Computed values

B2 PtMn, under 10 GPa pressure by GGA-PBEsol → density of states within about 0.2 eV of the Fermi level 0.659 states/eV per atom, mean Fermi velocity 5.339 10⁵ m/s, spin polarisation near the Fermi level -38.81 %, largest spin moment on one atom 3.726 μB [measured: PtMn (P4/mmm) at ambient pressure: ordered moment 4.3 μB (for Mn, neutron diffraction)]
orthorhombic RuRhPtNi (space group Pmmm) by GGA-PBE → density of states within about 0.2 eV of the Fermi level 1.701 states/eV per atom, mean Fermi velocity 2.831 10⁵ m/s, spin polarisation near the Fermi level -9.55 %, largest spin moment on one atom 0.467 μB
monoclinic Ta4WC5 (space group C2/m) by LDA → density of states within about 0.2 eV of the Fermi level 0.327 states/eV per atom
HfZrMo4 (space group F-43m) by GGA-PBE → density of states within about 0.2 eV of the Fermi level 0.544 states/eV per atom
cubic Mn3InC (space group Pm-3m) by AM05 → density of states within about 0.2 eV of the Fermi level 0.847 states/eV per atom, spin polarisation near the Fermi level -36.05 %, largest spin moment on one atom 1.254 μB
monoclinic nickel phosphorus trisulfide (space group C2/m), uniaxial strain ∥ [100]: +3% by GGA-PBE (remark: not the ground state) → density of states within about 0.2 eV of the Fermi level 0.270 states/eV per atom, spin polarisation near the Fermi level -4.78 %, largest spin moment on one atom 1.216 μB [measured: unstrained NiPS3 (monoclinic layered honeycomb, C2/m): ordered moment 1.05 μB (for Ni, quoted from earlier experiment)]
tetragonal SmMn2Si2 (space group I4/mmm) by PBEsol+U → density of states within about 0.2 eV of the Fermi level 1.104 states/eV per atom, spin polarisation near the Fermi level 21.67 %, largest spin moment on one atom 5.481 μB
hexagonal tungsten mononitride (space group P-6m2) by AM05 → density of states within about 0.2 eV of the Fermi level 0.524 states/eV per atom, mean Fermi velocity 6.984 10⁵ m/s
tetragonal Sr2RuNbO6 (space group P4/mmm) by PBEsol+U → density of states within about 0.2 eV of the Fermi level 0.280 states/eV per atom, spin polarisation near the Fermi level -4.72 %, largest spin moment on one atom 0.547 μB
rhombohedral ordered Sn0.6Si0.4 (space group R3m) by RPBE (remark: doubtful) → density of states within about 0.2 eV of the Fermi level 0.110 states/eV per atom
tetragonal KTi2TaO6 (space group P4mm), under 5 GPa pressure by GGA-PBE (remark: not the ground state) → density of states within about 0.2 eV of the Fermi level 0.216 states/eV per atom, spin polarisation near the Fermi level 68.78 %, largest spin moment on one atom 0.965 μB
tetragonal ordered HgSe0.5Te0.5 (space group P4/mmm) by GGA-PBEsol → density of states within about 0.2 eV of the Fermi level 0.531 states/eV per atom, mean Fermi velocity 7.061 10⁵ m/s